With SevenNet-0 (machine-learned potential), we obtain for TaCu3Al2 in P4/mmm (remark: doubtful: it relaxed to a cell whose proportions differ from the given one's by over 8%) an elastic modulus C11 of 135.1 GPa, an elastic modulus C12 of 138.2 GPa, an elastic modulus C13 of 115.8 GPa, an elastic modulus C33 of 117.7 GPa and an elastic modulus C44 of 36.92 GPa.
Calculations on Hf2SiGe in Amm2, no. 38 with PET-OMAD-S (machine-learned potential) yield a Hill shear modulus of 71.99 GPa, a Young's modulus (Voigt–Reuss–Hill average) of 183.3 GPa, a polycrystalline Poisson's ratio ν (Hill average) of 0.273, an aggregate compressional wave velocity VP of 4.581 km/s, a S-wave velocity of the polycrystalline material of 2.558 km/s and a Debye temperature from elastic constants of 328.0 K.
With PBEsol, we obtain for TiGeN2O in Cc, no. 9 a heat of formation of -1.21 eV/atom.
Calculations on InSbS in P21/m with PET-OMat-S (machine-learned potential) yield a lowest zone-center optical phonon frequency (negative if imaginary) of 38.75 cm^-1.
With HSE06, we obtain for MgRb2SiS4 in I-42m, no. 121 a lowest zone-center optical phonon frequency (negative if imaginary) of 44.52 cm^-1.
With HISS+SOC, we obtain for Sr3Sb2O8 in R-3m, no. 166 (remark: without LO-TO splitting) an ω_max(Γ) of 867 cm^-1.
With LDA, we obtain for RuSc4Mg3 in P4/mmm, no. 123 an average DOS within approximately ±0.2 eV of the Fermi level of 0.864 states/eV per atom.
Calculations on CuAuMg4 in I422, no. 97 with PBEsol yield an average DOS within approximately ±0.2 eV of the Fermi level of 0.361 states/eV per atom, a direction-averaged Drude plasma frequency of 6.932 eV, a ħω_p,ab of 7.108 eV, an intraband plasma energy for polarisation parallel to the c axis of 6.565 eV, a direction-averaged ρλ of 10.56 10⁻¹⁶ Ω m² and a ρλ perpendicular to the c-axis of 10.18 10⁻¹⁶ Ω m².
With r2SCAN, we obtain for tungsten dinitride in P-6m2, no. 187 (-1.2% biaxial strain parallel to (10-10)) a c of 3.846 Å, a crystal density of 12.52 g/cm³, an average nearest-neighbor distance ⟨dNN⟩ of 1.625 Å, a shortest W nearest-neighbour distance of 2.070 Å, a distance from W to its farthest first-shell neighbor of 2.085 Å and an ε⊥ (normal to the (10-10) plane) of 0.802 %. As measured, unstrained WN2 (phase not stated) has a density of 7.7 g/cm³ (298 K).
Calculations on ZrAg3KSe4 in P-43m, no. 215 (uniaxially strained by +1.6% along [110], zero transverse strain) with r2SCAN (remark: without LO-TO splitting) yield an ω_max(Γ) of 280 cm^-1.
With WC, we obtain for BaHBrCl in Pm, no. 6 (+1% equibiaxial strain in (001), other strain components zero) an energy relative to the unstrained structure of 1.275 meV atom⁻¹ and an avg. in-plane stress (+ = tension) of 0.740 GPa.
Calculations on HPbOI in C2/m, no. 12 with optB86b-vdW yield a theoretical band gap Eg of 2.18 eV.
With PBEsol, we obtain for Ir2NbTaLa in I-4m2, no. 119 a lowest zone-center optical phonon frequency (negative if imaginary) of 97.77 cm^-1.
With PBEsol, we obtain for CuPtBa in P-6m2, no. 187 (lattice fixed to that of BaPtZn) a ρλ perpendicular to the c-axis of 15.10 10⁻¹⁶ Ω m² and a product of resistivity and electron mean free path along the c direction of 53.43 10⁻¹⁶ Ω m².
Calculations on tungstenite (tungsten disulphide) in P63/mmc, no. 194 (under uniaxial strain of +0.75% in the [11-20] direction) with rev-vdW-DF2 yield an average volume per atom of 18.1 Å³ per atom. Experiment gives unstrained WS2 (P63/mmc) a volume of 17.68 Å³/atom (diffraction).
Calculations on RuIr3 in Pm-3m, no. 221 with PBEsol+SOC yield an average DOS within approximately ±0.2 eV of the Fermi level of 0.951 states/eV per atom.
With r2SCAN, we obtain for BiTlAg2Cl6 in R3, no. 146 a length of lattice vector a of 7.156 Å, a c of 19.18 Å, a crystal density of 4.930 g/cm³, an average nearest-neighbor distance ⟨dNN⟩ of 2.733 Å, a shortest Cl nearest-neighbour distance of 2.673 Å and a distance from Cl to its farthest first-shell neighbor of 3.155 Å.
With MACE-MPA-0 (machine-learned potential), we obtain for AgLaBaS3 in Cmcm, no. 63 (under uniaxial strain of -1.5% in the [001] direction) an energy relative to the unstrained structure of 1.242 meV atom⁻¹ and a uniaxial stress (tension positive) of -0.998 GPa.
With HSE06, we obtain for Sc3Pt2Al in Immm a lowest zone-center optical phonon frequency (negative if imaginary) of 52.53 cm^-1.
With SCAN+rVV10, we obtain for CoTiSi in P-62m, no. 189 a heat of formation of -0.78 eV/atom.
With LDA, we obtain for TaHfNbC3 in Imm2, no. 44 a heat of formation of -0.81 eV/atom.
With MN15-L, we obtain for InLiNa2I4 in I4/mmm, no. 139 a harmonic mean of the directional hole effective masses of 0.276 m0.
With PBEsol, we obtain for CuSr6N in C2/m, no. 12 an average volume per atom of 37.3 Å³ per atom.
With r2SCAN, we obtain for BaCuAl6 in P4/mmm a crystal density of 3.699 g/cm³, an average nearest-neighbor distance ⟨dNN⟩ of 2.700 Å, a length of lattice vector a of 4.410 Å, a c of 8.373 Å and an average Cu-site bond length (8 nearest neighbors) of 2.582 Å.
Calculations on VTiSi in I4/mmm with PBEsol yield an average volume per atom of 14.0 Å³ per atom.
With PET-OMAD-S (machine-learned potential), we obtain for MoV5 in P-3m1, no. 164 (+2.4% biaxial strain parallel to (0001)) (remark: without LO-TO splitting) an ω_max(Γ) of 290 cm^-1.
Calculations on Ag2HSeI in P21/m, no. 11 with PBEsol yield an effective mass of electrons of 0.17 m0.
Calculations on RuV5 in Cmmm, no. 65 with HSE06 yield an average volume per atom of 12.9 Å³ per atom.
With r2SCAN, we obtain for ScZnIn2 in P4/mmm a heat of formation of -0.39 eV/atom.
With SevenNet-l3i5 (machine-learned potential), we obtain for AuLa2Ge in Fm-3m, no. 225 a Hill shear modulus of 13.93 GPa, a Young's modulus (Voigt–Reuss–Hill average) of 39.05 GPa, an elastic modulus C11 of 76.28 GPa, an elastic modulus C12 of 60.82 GPa, an elastic modulus C44 of 20.66 GPa and a polycrystalline Poisson's ratio ν (Hill average) of 0.401.
Calculations on SnPb3O6 in R-3, no. 148 with HSE06 yield a length of lattice vector a of 5.904 Å, a c of 14.19 Å, a crystal density of 9.722 g/cm³, an average nearest-neighbor distance ⟨dNN⟩ of 2.176 Å, a shortest Pb nearest-neighbour distance of 2.167 Å and a distance from Pb to its farthest first-shell neighbor of 2.621 Å.
Calculations on ZnBeSeTe in Pmm2, no. 25 (uniaxially strained by +3.6% along [001], zero transverse strain) with DD-r2SCANH yield a theoretical direct band gap of 2.556 eV.